First-principles data

HSE06 predicts that Mg2YPd3 (P4/mmm) has a volume of 17.9 Å³/atom.

PBEsol0 gives rhombohedral S5SnSr4 (No. 166) a volume of 26.2 Å³/atom.

r²SCAN predicts that antiperovskite La3AlN (Pm-3m) has a volume of 26.5 Å³/atom.

PBEsol predicts that monoclinic ordered In0.5Ga0.25Al0.25P0.75Sb0.25 (No. 8) (under biaxial strain of -2% in the (001) plane) has a volume of 24.2 Å³/atom.

r²SCAN predicts that α-AgGaO2 (R-3m) (-1.5% uniaxial strain along [1-100]) has a volume of 11.9 Å³/atom. In the lab, unstrained AgGaO2 (Pna21) shows a volume of 13.59 Å³/atom (293 K, diffraction).

LDA predicts that tetragonal BBaPRu2 (No. 107) has a volume of 17.9 Å³/atom.

r²SCAN predicts that trigonal NTaV (No. 157) has a volume of 11.9 Å³/atom.

PBEsol gives orthorhombic Al6As5P (No. 21) (under biaxial strain of +0.75% in the (001) plane) a volume of 22.6 Å³/atom.

r²SCAN gives cubic boron arsenide (No. 216) (+3% axial strain in the [001] direction) a volume of 14.0 Å³/atom. Experimentally, unstrained BAs (F-43m) has a volume of 13.63 Å³/atom (diffraction).

rev-vdW-DF2 predicts that cubic As4Si3 (No. 215) has a volume of 22.1 Å³/atom.

r²SCAN gives triclinic ordered CaMg2S0.5Se2.5 (No. 2) a volume of 21.9 Å³/atom.

HSE06 gives rhombohedral ordered PbSe0.5Te0.5 (No. 166) (under biaxial strain of -1.5% in the (0001) plane) a volume of 31.4 Å³/atom.

LDA predicts that rhombohedral AsOSc2 (No. 166) has a volume of 14.6 Å³/atom.

HSE06 predicts that monoclinic Ag3AlIn2Te6 (No. 5) has a volume of 33.0 Å³/atom.

vdW-DF3-opt2 predicts that orthorhombic ordered Zn0.5Hg0.5Se (No. 65) has a volume of 27.6 Å³/atom.

PET-MAD-S 1.6 (machine-learned potential) gives trigonal Al6PdSc2 (No. 164) a volume of 17.4 Å³/atom.

r²SCAN predicts that tetragonal ClO3ScSr2 (No. 129) (+1.5% axial strain in the [110] direction) has a volume of 16.9 Å³/atom.

rVV10 gives Bi2S2Se (R-3m) a volume of 27.9 Å³/atom.

MACE-MPA-0 (machine-learned potential) gives trigonal magnesium orthosilicate (No. 164) a volume of 10.8 Å³/atom. As measured, Mg2SiO4 (Pnma) has a volume of 10.34 Å³/atom (diffraction).

PBEsol predicts that trigonal CdPb5S5Se (No. 156) (+1% axial strain in the [0001] direction) has a volume of 25.1 Å³/atom.

PBEsol gives HfAsBi (P4/nmm) a volume of 23.2 Å³/atom.

PBEsol predicts that orthorhombic Ir2RhTa3Zr6 (No. 65) (under biaxial strain of +0.75% in the (100) plane) has a volume of 18.6 Å³/atom.

r²SCAN predicts that hexagonal LuRbTe2 (No. 194) has a volume of 36.4 Å³/atom.

r²SCAN predicts that AgNi2AlO4 (I-42m) (+2.4% biaxial strain in the (110) plane) has a volume of 11.8 Å³/atom.

LC-ωPBE predicts that tetragonal BGaP2 (No. 115) has a volume of 15.1 Å³/atom.

r²SCAN predicts that cubic AgF6S (No. 225) has a volume of 17.0 Å³/atom.

r²SCAN gives cubic CuPdTi6 (No. 200) a volume of 15.8 Å³/atom.

LAK gives hexagonal ordered NaSe0.5S0.5 (No. 186) a volume of 23.4 Å³/atom.

HISS predicts that orthorhombic ordered Ga0.2In0.8P0.4As0.6 (No. 44) (under biaxial strain of +3% in the (001) plane) has a volume of 26.4 Å³/atom.

optPBE-vdW predicts that tetragonal AgIn2PSe2 (No. 119) has a volume of 28.5 Å³/atom.

HSE06 predicts that Hf2SiGeO8 (I-4m2) has a volume of 11.2 Å³/atom.

MACE-MPA-0 (machine-learned potential) predicts that BaCuSn3 (I4mm) has a volume of 27.5 Å³/atom.